formula & space group & case & theory & remark & result & expt. \\
\hline
Ga2Al4P5As & No. 156 & (0001) plane strained biaxially by -4.5% & GFN1-xTB (tight binding) & - & volume per atom 20 A^3/atom & - \\
alpha-iron & - & (110) plane strained biaxially by +3% & LDA & - & μ_orb of the most magnetic element 0.059 Bohr magnetons; ΔE vs. the undeformed cell 24.39 meV/atom; direction-averaged in-plane stress σip (positive for tension) 11.66 GPa & - \\
PbB2O3F2 & No. 157 & - & SCAN+rVV10 & - & ΔHf -2.7 eV per atom & - \\
Zr4FeN2 & No. 63 & in the ferromagnetic phase & HSEsol & doubtful & maximum atom-resolved spin moment 2.196 Bohr magnetons & - \\
PtFe4Ni3 & C2 & +4.5% uniaxial strain along [100] & r²SCAN & - & net spin moment 1.8 μB per atom & - \\
HfWSi2C4 & No. 156 & P3m1 configuration, 10% heteroatomic pairs & MS-PBEl & - & ΔHf 0.1 eV per atom & - \\
Pb4GeSe3Te2 & No. 166 & lattice fixed to that of Pb4SnSe3Te2 & r2SCAN+rVV10 & - & average electron effective mass 0.17 mₑ & - \\
rutile ruthenium dioxide & - & (110) plane strained biaxially by +1% & GFN1-xTB (tight binding) & - & volume per atom 11 A^3/atom & unstrained RuO2 (P42/mnm): volume = 10.46 Å³/atom (diffraction) \\
V5Al4 & No. 139 & (110) plane strained biaxially by -0.5% & PBEsol & - & calculated band gap 0.0 eV & - \\
SrAu2 & No. 191 & - & LAK & - & volume per atom 27 A^3/atom & SrAu2 (Imma): volume = 24.15 Å³/atom (diffraction) \\
Na2CeN2 & No. 164 & - & TM & doubtful: the cell isn't fully relaxed & ΔHf -0.7 eV per atom & - \\
HfTi3CrC5 & R3m & -1.5% biaxial strain in the (0001) plane & LDA & - & calculated band gap 0.0 eV & - \\
HgSbAs & P3m1 & - & PBEsol+D3 & doubtful & average electron speed at the Fermi level 8.539 10⁵ m/s & - \\
SrZnSi2O6 & No. 148 & lattice fixed to that of SrZnC2O6 & PBEsol+D3 & - & directionally averaged hole effective mass (harmonic mean) 1.701 mₑ & - \\
Hf2Zr2NbN5 & No. 166 & - & r2SCAN+SOC & - & volume per atom 12 A^3/atom & - \\
SrTa4O11 & No. 182 & at p = 4 GPa & HSE06 & - & volume strain εV -2.027 % & - \\
CH6F6N3As & No. 166 & at p = 3 GPa & HSE06+D3(BJ) & - & lowest zone-center optical phonon frequency (negative if imaginary) 70.38 cm^-1 & - \\
SnPt4S7Se3 & No. 156 & at p = 6 GPa & r2SCAN+D3(BJ) & - & lattice parameter a 3.599 Å; unit-cell edge length c 23.89 Å; volumetric mass density 8.428 g cm⁻³; mean nearest-neighbour (NN) spacing 2.436 Å; min. Se–1NN distance 2.460 Å; longest Se bond length in the first coordination shell 2.629 Å & - \\
Co4PtNi3 & C2/m & -2.25% biaxial strain in the (100) plane & MACE-MPA-0 (machine-learned potential) & - & ΔE vs. the undeformed cell 18.93 meV/atom; direction-averaged in-plane stress σip (positive for tension) -12.24 GPa & - \\
K2ZrPoO6 & Fm-3m & - & SCAN+rVV10 & - & volume per atom 14 A^3/atom & - \\
Ti3Pd2PtIn3 & No. 189 & [0001] axis strained by +3.6%, remaining dimensions unchanged & PBEsol+DMFT & - & largest screened d-shell local moment in the paramagnetic phase 0.458 Bohr magnetons; max. d-shell μ_inst 1.687 Bohr magnetons; QP mass enhancement 1.488 & - \\
Sr2NiH4 & No. 139 & - & PBEsol & - & volume per atom 14 A^3/atom & - \\
tetragonal SFMO & No. 139 & - & PBEsol & - & DOS within ~0.4 eV of EF 0.210 states/eV per atom; spin polarization near EF -72.00 %; maximum atom-resolved spin moment 3.679 Bohr magnetons & - \\
Bi3O & No. 193 & - & SevenNet-0 (machine-learned potential) & - & volume per atom 24 A^3/atom & - \\